Q: What does DFT (PBE) give for ErZn5 (P6/mmm) (-1% uniaxial strain along [0001]) (remark: doubtful: the cells may be in different spin or electronic states, so their differences needn't come from the stated change)?
A: The density of states within about 0.2 eV of the Fermi energy is 1.107 states/eV per atom, the spin polarisation in the vicinity of the Fermi level is -69.40 %, the maximum local spin moment is 2.481 μ_B, the energy relative to the unstrained structure is -7.643 meV/atom and the uniaxial stress (+ tensile, − compressive) is -1.108 GPa.

Task: estimate the r²SCAN+D3(BJ) result for AlAs$_2$Ga$_3$N$_2$ (P3m1, trigonal).
Answer: density of states within about 0.2 eV of the Fermi energy 0.124 states/eV per atom

Q: What does DFT (PBE) give for ordered Hf$_{0.5}$Zr$_{0.5}$C (R$\bar{3}$m, rhombohedral) (biaxial ε$_∥$ = +3%, (0001) plane)?
A: The density of states within about 0.2 eV of the Fermi energy is 0.149 states/eV per atom, the energy relative to the unstrained structure is 33.95 meV/atom and the avg. in-plane stress (+ = tension) is 13.48 GPa.

Q: What does DFT-LDA give for Cd3NiO4 (I4mm) (on the lattice of Cd3PbO4) (remark: doubtful)?
A: The density of states within about 0.2 eV of the Fermi energy is 0.503 states/eV per atom.

Q: What does AM05 give for the tantalum niobium carbide TaNb$_2$C$_3$ (P$\bar{3}$m1, trigonal) (in the unit cell of TaNb$_2$N$_3$)?
A: The density of states within about 0.2 eV of the Fermi energy is 0.324 states/eV per atom.

Task: estimate the DFT (PBEsol) result for MnZn3 (Pm-3m) (remark: not the ground state).
Answer: density of states within about 0.2 eV of the Fermi energy 0.547 states/eV per atom, average Fermi velocity 4.827 10⁵ m/s, spin polarisation in the vicinity of the Fermi level -15.31 %, G$_{Hill}$ 59.86 GPa, E$_{VRH}$ 150.5 GPa and elastic stiffness coefficient c$_{11}$ 154.1 GPa

Task: estimate the DFT-LDA result for the aluminum indium bismuth arsenide AlIn$_2$Bi$_2$As (P$\bar{6}$m2, hexagonal) (under 1 GPa).
Answer: density of states within about 0.2 eV of the Fermi energy 0.492 states/eV per atom

Q: What does DFT-LDA give for the tungsten niobium oxide WNbO$_4$ (Cmmm, orthorhombic)?
A: The density of states within about 0.2 eV of the Fermi energy is 0.477 states/eV per atom.

Task: estimate the DFT-LDA result for Al$_2$GeO$_6$Zn (P$\bar{6}$m2, hexagonal) (under 3 GPa).
Answer: density of states within about 0.2 eV of the Fermi energy 0.079 states/eV per atom

Q: What does PBE+D3 give for CdFHgSb (P$\bar{6}$m2, hexagonal) (in the unit cell of CdHgAsF)?
A: The density of states within about 0.2 eV of the Fermi energy is 0.156 states/eV per atom and the average Fermi velocity is 7.232 10⁵ m/s.

Task: estimate the DFT (PBE) result for the nickel tin antimonide Ni$_3$Sn$_2$Sb$_2$ (C2/m, monoclinic) (uniaxial ε_[001] = +1%, ε$_⊥$ = 0).
Answer: density of states within about 0.2 eV of the Fermi energy 0.443 states/eV per atom, energy relative to the unstrained structure 0.856 meV/atom and uniaxial stress (+ tensile, − compressive) 1.434 GPa

Task: estimate the r2SCAN meta-GGA result for C15 CaPt$_2$ (Fd$\bar{3}$m, cubic) (under 1.5 GPa).
Answer: density of states within about 0.2 eV of the Fermi energy 0.641 states/eV per atom

Task: estimate the DFT-LDA result for the tantalum tin telluride TaSnTe$_4$ (P$\bar{6}$m2, hexagonal).
Answer: density of states within about 0.2 eV of the Fermi energy 0.843 states/eV per atom

Q: What does DFT (PBE) give for BInSb$_2$ (P3m1, trigonal)?
A: The density of states within about 0.2 eV of the Fermi energy is 0.258 states/eV per atom and the average Fermi velocity is 4.527 10⁵ m/s.

Task: estimate the WC result for the vanadium selenide V$_2$Se$_5$ (I4/mmm, tetragonal).
Answer: density of states within about 0.2 eV of the Fermi energy 0.742 states/eV per atom

Task: estimate the DFT (PBEsol) result for the tin titanium tantalum oxide Sn$_2$TiTaO$_6$ (Pmm2, orthorhombic) (biaxial ε$_∥$ = +1%, (001) plane).
Answer: density of states within about 0.2 eV of the Fermi energy 0.346 states/eV per atom, energy relative to the unstrained structure 2.280 meV/atom and avg. in-plane stress (+ = tension) 3.189 GPa

Task: estimate the DFT (PBEsol) result for intermetallic Ca$_6$AuAl (C2/m, monoclinic).
Answer: density of states within about 0.2 eV of the Fermi energy 1.015 states/eV per atom

Q: What does DFT (PBE) give for rock-salt HfN (Fm-3m)?
A: The density of states within about 0.2 eV of the Fermi energy is 0.299 states/eV per atom, the average Fermi velocity is 11.05 10⁵ m/s, the G$_{Hill}$ is 155.6 GPa, the E$_{VRH}$ is 390.8 GPa, the elastic stiffness coefficient c$_{11}$ is 576.3 GPa and the elastic stiffness coefficient c$_{12}$ is 111.0 GPa.
In the lab, it shows a shear modulus of 174 GPa (rock salt), a Young's modulus of 420 GPa (ceramic, 298 K, 5% porosity), a C11 of 679 GPa (295 K, neutron scattering) and a C12 of 119 GPa (rock salt).

Q: What does r2SCAN meta-GGA give for the titanium niobium nitride TiNbN$_2$ (P4/mmm, tetragonal)?
A: The density of states within about 0.2 eV of the Fermi energy is 0.442 states/eV per atom and the average Fermi velocity is 8.084 10⁵ m/s.

Task: estimate the PW91 result for Mn2Pt2SnSb (R3m).
Answer: density of states within about 0.2 eV of the Fermi energy 0.408 states/eV per atom, spin polarisation in the vicinity of the Fermi level 24.50 % and maximum local spin moment 3.595 μ_B

Q: What does DFT (PBEsol) give for the zirconium niobium nitride Zr$_4$NbN$_5$ (I4/mmm, tetragonal)?
A: The density of states within about 0.2 eV of the Fermi energy is 0.347 states/eV per atom.

Q: What does DFT (PBE) give for intermetallic InSn (P6$_3$/mmc, hexagonal) (remark: doubtful: the k-mesh, or the interpolation on it, may be too coarse)?
A: The density of states within about 0.2 eV of the Fermi energy is 0.546 states/eV per atom and the average Fermi velocity is 10.82 10⁵ m/s.

Task: estimate the r²SCAN+D3(BJ) result for K2Au3 (Immm).
Answer: density of states within about 0.2 eV of the Fermi energy 0.197 states/eV per atom

Task: estimate the RPBE result for the aluminum vanadium arsenide Al$_3$V$_2$As$_3$ (R32, rhombohedral) (NM calculation).
Answer: density of states within about 0.2 eV of the Fermi energy 0.974 states/eV per atom